wurtzite AlSb in P63mc, -2.25% uniaxial strain along [0001] | RPBE+D3 | mean atomic volume: 29.2 Å³/atom [experiment: unstrained AlSb (F-43m): volume 28.86 Å³/atom (diffraction)]
LiNbO3 in C2/m | r2SCAN | calculated minimum direct band gap: 4.093 eV [experiment: LiNbO3 (R3c): smallest direct gap 4.3 eV (single crystal, 298 K, direct transition)]
ordered InSe0.5S0.5 in #8 | PET-MAD-S 1.6+D3(BJ) (machine-learned potential) | mean atomic volume: 27.7 Å³/atom
LiBiI4 in C2/m | PBE+D3(BJ) | conduction-band effective mass: 0.41 mₑ
barium yttrium tantalate (Ba2YTaO6) in #225, -1% uniaxial strain along [110] | PET-OMat-S (machine-learned potential) | mean atomic volume: 15.4 Å³/atom
Rb4Br3Cl in Im-3m | LDA | calculated band gap: 3.98 eV
Mg3Zn3S5Se in #156 | PBE | conduction-band effective mass: 0.20 mₑ
TiSe2, sheet, -3% biaxial strain in its plane | GFN1-xTB (tight binding) | electronic DOS in a window of about ±0.2 eV centered on the Fermi energy: 0.601 states/eV per atom | energy relative to the unstrained structure: 7.316 meV atom⁻¹ | mean normal membrane stress (tension positive): -1.151 N/m
intermetallic NiSc in #221 | PBEsol | mean magnitude of the group velocity on the Fermi surface: 6.184 10⁵ m/s
intermetallic Mn2AuZn in #123, +2.25% shear strain between [001] and [110] | PBEsol | ⟨dNN⟩: 2.624 Å | shortest Zn–X distance (X in the first shell): 2.611 Å | longest Zn bond length in the first coordination shell: 3.188 Å
ordered KCl0.5Br0.5 in #166, +2.25% biaxial strain in the (0001) plane | PET-OMat-S (machine-learned potential) | energy relative to the unstrained structure: 2.511 meV atom⁻¹ | average in-plane stress (σxx + σyy)/2 (tensile > 0): 0.490 GPa
Janus SnSSe in P3m1 | LDA | hole eff. mass (directional harmonic avg.): 0.611 mₑ